First-principles data

WCoGe2Si2 (P4/mmm); DFT (PBEsol); heat of formation -0.13 eV per atom
HgIn (No. 166); PET-OMAD-S (machine-learned potential); heat of formation -0.04 eV per atom
GeNi2Pd2Si3 (No. 6); PET-OMat-S (machine-learned potential); heat of formation -0.42 eV per atom
rock-salt BrK (No. 225); PET-OMat-S+D3(BJ) (machine-learned potential); heat of formation -2.01 eV per atom; vs expt.: formation enthalpy = -392.1 kJ/mol, or -2.032 eV/atom (298 K, thermochemical tables)